| formula | symmetry | case | observed | theory | remark | result |
|---|---|---|---|---|---|---|
| monoclinic Na₂MoO₃ | C2/m | - | - | optB86b-vdW | doubtful: it includes the strain energy of another functional's geometry | formation energy -2.0 eV/atom |
| tetragonal Lu₂PN | P4/mmm | on the lattice of La2PN | - | optB88-vdW | - | calculated bandgap 0.0 eV |
| cubic perovskite CsSnBr₃ | - | +2% uniaxial strain along [110], other dimensions held | - | PBE+D3(BJ) | - | direction-averaged hole mass m_h (harmonic mean) 0.061 m0; E(ε) − E(0) 1.534 meV per atom; uniaxial stress (tension positive) 0.640 GPa |
| monoclinic Zn₂HfSnN₄ | Pc | -0.75% uniaxial strain along [010] | - | GGA-PBE | - | CBM effective mass 0.21 m0 |
| orthorhombic OsB2 | Pmmn | - | - | SCAN | - | mean density of states in a window of roughly ±0.4 eV centred on E_F 0.189 states/eV per atom |
| B2 IrGa | - | - | volume 13.55 Å³/atom (diffraction) | vdW-DF-cx | - | volume per atom 14 Å^3/atom |
| HfSe₂ | - | 2D sheet | - | HSE | - | E_vac − E_VBM 6.0 eV |
| monoclinic Ge₅SnN₈ | Pm | -0.5% biaxial strain in the (100) plane | - | r²SCAN | - | volume per atom 13 Å^3/atom |
| WZn3 | Pm-3m | - | - | GGA-PBE | - | bulk modulus B_0 169 GPa |
| rhombohedral Cd₂LaSbO₆ | R3̄ | - | - | GGA-PBE | - | formation energy -1.7 eV/atom |
| monoclinic IrMnS₄ | P2₁/c | - | - | GGA-PBEsol | - | average of the 6 shortest interatomic distances from the Ir site 2.351 Å |
| orthorhombic MnFeP₂ | Pmn2₁ | - | - | PET-OMat-S (machine-learned potential) | - | formation energy -0.6 eV/atom |
| TiRuV4W2O20 | Pm | +2.4% uniaxial strain along [001], other dimensions held | - | GGA-PBE | - | E(ε) − E(0) 3.392 meV per atom; uniaxial stress (tension positive) 2.874 GPa |
| double perovskite Ba₂ScNbO₆ | Fm3̄m | - | - | SevenNet-0+D3(BJ) (machine-learned potential) | - | VRH shear modulus G 85.14 GPa; Hill-averaged Young's modulus 213.8 GPa; Poisson's ratio (Voigt–Reuss–Hill average) 0.255; longitudinal acoustic velocity (polycrystalline average) 6.600 km s⁻¹; transverse sound velocity v_t of the polycrystalline aggregate 3.783 km s⁻¹; Debye temperature Θ_D from the average sound velocity 516.7 K |
| cubic Li₂PtGa | F4̄3m | +3% biaxial strain in the (110) plane | - | r²SCAN | - | mean density of states in a window of roughly ±0.2 eV centred on E_F 0.331 states/eV per atom; average electron speed at the Fermi level 8.818 10⁵ m/s |
| orthorhombic Mo₉Os₄Co₂ | Cmm2 | - | - | GGA-PBE | - | maximum site-projected spin moment 0.000 Bohr magnetons |
| rhombohedral PtCrSTe | R3m | - | - | rev-vdW-DF2 | - | volume per atom 22 Å^3/atom |
| cubic MoRu₃ | Pm3̄m | - | - | PET-OMat-S (machine-learned potential) | - | longitudinal acoustic velocity (polycrystalline average) 6.346 km s⁻¹; transverse sound velocity v_t of the polycrystalline aggregate 3.454 km s⁻¹; Debye temperature Θ_D from the average sound velocity 472.9 K |
| tetragonal MnNiAg₂ | P4/mmm | - | - | MACE-MPA-0 (machine-learned potential) | - | formation energy 0.3 eV/atom |
| IrCuAl2 | P4mm | - | - | PET-OMat-S (machine-learned potential) | - | formation energy -0.4 eV/atom |
| cubic Ta | Im3̄m | - | - | r²SCAN | - | mean density of states in a window of roughly ±0.2 eV centred on E_F 1.256 states/eV per atom; average electron speed at the Fermi level 6.173 10⁵ m/s |
| MnNi4B2Si | I4/mcm | - | - | GGA-PBE | - | maximum site-projected spin moment 2.210 Bohr magnetons |
| ZnLaYO4 | I4mm | - | - | SevenNet-0 (machine-learned potential) | - | frequency of the lowest Γ-point optical mode (negative values denote imaginary frequencies) -135.6 cm⁻¹ |
| orthorhombic MgCo₃Ni₃Sn₆ | Cmm2 | +0.8% biaxial strain in the (001) plane | - | GGA-PBEsol | - | cell length a 5.339 Å; unit cell dimension b 9.233 Å; lattice parameter c 8.411 Å; ρ_calc 8.726 g/cm³; average distance from each atom to its closest neighbor 2.634 Å; minimum first-shell coordination distance d_min of Ni 2.593 Å |
| tetragonal Mn₂Fe₂PdNi₃ | P4mm | +0.75% uniaxial strain along [001] | - | GGA-PBEsol | - | volume per atom 12 Å^3/atom |
| trigonal MgZn₂S₂Se | P3m1 | +1.5% biaxial strain in the (0001) plane | - | HSE06@PBE | - | calculated bandgap 2.6 eV |
| hexagonal Mn₃Pt | P6₃/mmc | +4.5% uniaxial strain along [1-100] | - | DFT-LDA | - | density of states at the Fermi level 0.522 states/eV per atom; E(ε) − E(0) 26.88 meV per atom; uniaxial stress (tension positive) 16.33 GPa |
| orthorhombic LaZnSn | Ima2 | +1.6% uniaxial strain along [010] | - | GGA-PBEsol | - | cell length a 4.708 Å; unit cell dimension b 8.154 Å; lattice parameter c 7.852 Å; ρ_calc 7.117 g/cm³; average distance from each atom to its closest neighbor 2.832 Å; minimum first-shell coordination distance d_min of Zn 2.564 Å |
| hexagonal ScIn₂GaO₆ | P6̄m2 | - | - | GW (G₀W₀@PBE) | - | calculated lowest direct bandgap 3.020 eV |
| trigonal Al₂Se₃ | P3̄m1 | +2.4% uniaxial strain along [1-100] | - | PET-OMat-S+D3(BJ) (machine-learned potential) | - | E(ε) − E(0) 4.349 meV per atom; uniaxial stress (tension positive) 2.767 GPa |
| rhombohedral Hf₃Nb₂N₅ | R3̄m | -0.5% uniaxial strain along [1-100] | - | r²SCAN | - | calculated bandgap 0.0 eV |
| orthorhombic TaNb₃C₄ | Cmmm | - | - | GGA-PBE | - | mean density of states in a window of roughly ±0.2 eV centred on E_F 0.347 states/eV per atom |